First-principles data

Compound  Symmetry  System  Theory  Remark  Result  lab value
LaO4V (001)  I41/a, tetragonal  5.9 Å film  r2SCAN meta-GGA  -  calculated energy band gap 3.71 eV  LaO4V (P21/c): optical gap 3.4 eV (roughly, from a Tauc plot that assumes an indirect gap, at room temperature, by diffuse reflectance, on a polycrystal)
PbS2Sn (010)  C2/m, monoclinic  4.1 Å film  DFT-LDA  -  EA 3.66 eV  -
Zr2Ir2CoNiAl2  P-4m2  Cu substituting for Ni, 1 in 4  optB88-vdW  doubtful  net spin magnetic moment per cell 4.435 Bohr magnetons  -
Cr2Mn (11-20)  P-3m1, trigonal  9.8 Å film  HISS  -  work function φ 4.99 eV  -
CsNaSb  I4/mmm  Si substituting for Sb, 1 in 10  PET-MAD-S 1.6 (machine-learned potential)  -  substitutional energy 2.13 eV  -
AlIn2Sr2  C2/m, monoclinic  -  r2SCAN meta-GGA  -  density of electronic states g(E) within roughly 0.4 eV on either side of the Fermi level 0.446 states/eV per atom  -
BrClCo2Se2  P-1, triclinic  -  rVV10  doubtful: it relaxed to a cell whose proportions differ from the given one's by over 8%  average volume per atom 20.2 Å³ per atom  -
CrV2MoO6  R3  -  DFT (PBEsol)  not the ground state  density of electronic states g(E) within roughly 0.4 eV on either side of the Fermi level 0.504 states/eV per atom; spin polarisation of the electronic states near the Fermi level 37.62 %; largest on-site spin moment 2.091 Bohr magnetons  -
KO3Tc (001)  P21/m, monoclinic  6.5 Å film  DFT (PBEsol)  -  mean NN distance 1.988 Å; slab thickness between the outermost nuclei 4.466 Å; smallest interatomic separation 1.695 Å  -
Ir2Pu  Fd-3m, cubic  Ca substitutional on Pu (Ca_Pu), 1 in 8  DFT-LDA  -  density of electronic states g(E) within roughly 0.4 eV on either side of the Fermi level 2.009 states/eV per atom; spin polarisation of the electronic states near the Fermi level 69.61 %; net spin magnetic moment per cell 32.76 Bohr magnetons; largest on-site spin moment 4.670 Bohr magnetons  -
Ge2MoSi2W (110)  P4/mmm, tetragonal  6.9 Å film  DFT (PBEsol)  -  density of electronic states g(E) within roughly 0.2 eV on either side of the Fermi level 0.737 states/eV per atom  -
CdHg2STe2  C2, monoclinic  neutral Te vacancy (V_Te), 24-atom cell  DSH  -  calculated width of the largest electronic gap close to E_F 2.204 eV; calculated ε(lowest unoccupied) − ε(highest occupied) 2.204 eV  -
AsNbPTa  P1, triclinic  Si substitutional on P (Si_P) (next to 2 Nb and 4 Ta), 1 in 12  r²SCAN+D3(BJ)  doubtful: it includes the strain energy of another functional's geometry  substitutional energy 1.67 eV  -
Al3AsGaSb3  P3m1, trigonal  -  r²SCAN+SOC  doubtful: it includes the strain energy of another functional's geometry  formation energy -0.28 eV atom⁻¹  -
Mg3O8V2  Cmce, orthorhombic  Pt substitutional on Mg (Pt_Mg) (site 1 of 2), 1 in 6  DFT (PBEsol)  -  length of lattice vector a 6.164 Å; length of lattice vector b 11.51 Å; lattice constant c 8.234 Å; doped-site bond distance d_avg, averaged over the 6 nearest neighbours 2.133 Å; ΔV_atom/V_atom 1.951 %  -
GaIn2N5Sc2 (010)  Immm, orthorhombic  6.8 Å film  HSE06 hybrid DFT  -  ionization energy 4.55 eV  -
ordered In0.6Ga0.4Sb  Cm, monoclinic  neutral Sb vacancy (V_Sb) (next to 1 Ga and 3 In), 30-atom cell, from the pure elements  r2SCAN meta-GGA  -  ΔE_f 2.62 eV  -
RhSSb (001)  P213, cubic  9.0 Å film  DFT-LDA  -  EA 4.99 eV  -
S8SrW6  R-3, rhombohedral  -  r2SCAN meta-GGA  -  crystal density 8.296 g/cm3; mean NN distance 2.456 Å; mean bond length at the W site for 9-fold coordination 2.579 Å  -
Cd6Pb2S3Se5  Cm, monoclinic  -  HSE06 hybrid DFT  -  calculated width of the largest electronic gap close to E_F 0.835 eV; calculated ε(lowest unoccupied) − ε(highest occupied) 0.835 eV  -
AsGeW (110)  C2/m, monoclinic  12.1 Å film  DFT (PBEsol)  -  surface energy γ 1.68 J m-2  -
La4NiPt3Sn2  Cm, monoclinic  -  r2SCAN meta-GGA  -  average volume per atom 24.7 Å³ per atom  -
RuTi2  Fmmm, orthorhombic  -  r2SCAN meta-GGA  -  crystal density 7.157 g/cm3; mean NN distance 2.645 Å; mean bond length at the Ti site for 14-fold coordination 2.896 Å  -
Ti5Ru  P63/mmc  (10-10) surface, 4.7 Å film  r2SCAN meta-GGA  -  work function φ 3.87 eV  -